Calculated properties

| Formula | Symmetry | experiment | Method | Volume [Å³/atom] |
|---|---|---|---|---|
| FeF3 | Fd-3m | volume 17.20 Å³/atom (diffraction) | r2SCAN+U | 17.4 |
| Y$_{4}$P$_{3}$Se | I4/mmm, tetragonal | - | r2SCAN | 23.1 |
| Zn$_{8}$Fe$_{4}$(NO$_{4}$)(PO$_{4}$)$_{7}$ | P1, triclinic | - | r2SCAN+U | 11.9 |
| ordered In$_{0.5}$Ga$_{0.5}$N | Pmc2$_{1}$, orthorhombic | - | r2SCAN | 13.3 |
| Ag$_{4}$CdGe$_{2}$S$_{7}$ | Cc, monoclinic | volume 22.37 Å³/atom (diffraction) | r2SCAN | 22.7 |
| Li2Mn(CO3)2 | Fdd2 | - | HSE06 | 11.7 |
| ZrSiS | P4/nmm, tetragonal | volume 16.95 Å³/atom (diffraction) | r2SCAN | 17.1 |
| Cu$_{5}$V$_{2}$O$_{10}$ | P$\bar{1}$, triclinic | Cu5V2O10 (P21/c): volume 11.50 Å³/atom (diffraction) | r2SCAN+U+rVV10 | 11.8 |
| AgCu2AsTe4 | I-42m | - | r2SCAN | 28.0 |
| Ca3CdO4 | Cmmm | - | r2SCAN | 13.5 |
| As2Te2Se | R-3m | - | rev-vdW-DF2 | 26.7 |
| Ru5CuAl6 | Immm | - | r2SCAN | 13.2 |